compound & symmetry & system & functional & remark & atomic volume [Å³/atom] & lab value \\
\hline
ordered Mg0.2Cd0.2Zn0.6Se & No. 44 & - & PBEsol & - & 24.2 & - \\
CsCl-type RhIn & No. 221 & -0.8% biaxial strain in the (110) plane & PET-OMat-S (machine-learned potential) & - & 16.8 & unstrained RhIn (Pm-3m): volume = 16.32 Å³/atom (diffraction) \\
Sr2ZnO2Br2 & No. 12 & -0.5% biaxial strain in the (100) plane & PBEsol & - & 21.2 & - \\
Ga4NP2Sb & No. 156 & - & MACE-MPA-0 (machine-learned potential) & - & 20.4 & - \\
ordered CdS0.75Se0.125Te0.125 & No. 160 & -1% uniaxial strain along [0001] & HSE06 & - & 26.9 & - \\
Al4NAs2P & No. 160 & - & HSE12s & - & 18.8 & - \\
Mo2CuNi & No. 25 & - & r2SCAN & - & 13.2 & - \\
MgGa2S3Se & P1 & - & PBEsol & - & 22.6 & - \\
GeRu2O6 & No. 162 & - & HSE06 & doubtful & 9.8 & - \\
TiGeO4 & No. 216 & - & r²SCAN+rVV10 & - & 22.5 & - \\
trimanganese silicide (Mn3Si) & No. 221 & - & HISS & doubtful & 16.7 & Mn3Si (Fm-3m): volume = 11.67 Å³/atom (diffraction) \\
Mo6RuAg & No. 200 & - & HSE06 & - & 15.4 & - \\
ZrCuAl & No. 74 & - & r2SCAN & - & 16.2 & - \\
CoAgTe4 & No. 10 & at 1 GPa & r2SCAN & - & 25.2 & - \\
TaPt & No. 123 & - & PBEsol & - & 15.9 & - \\
Ga7P6Sb & No. 160 & - & SevenNet-l3i5 (machine-learned potential) & - & 22.0 & - \\
InGa5Sb3As3 & No. 156 & - & optB88-vdW & - & 28.4 & - \\
Pt2AuCu5 & No. 139 & - & PET-OMAD-S (machine-learned potential) & - & 13.1 & - \\
NbPd4 & I4/m & -1.5% biaxial strain in the (001) plane & PBEsol & - & 14.8 & - \\
ZrTaAg & No. 129 & - & HSEsol & - & 18.7 & - \\
ordered AgGaSe0.5S0.5Te & No. 5 & - & WC & - & 26.2 & - \\
dinickel silicide (Ni2Si) & No. 189 & - & r2SCAN & - & 10.7 & Ni2Si (P63/mmc): volume = 10.22 Å³/atom (diffraction) \\
Hf3Fe2Ni & No. 123 & +2% uniaxial strain along [100] & WC & - & 15.1 & - \\
TaAuNi2 & No. 139 & - & r2SCAN & - & 13.7 & - \\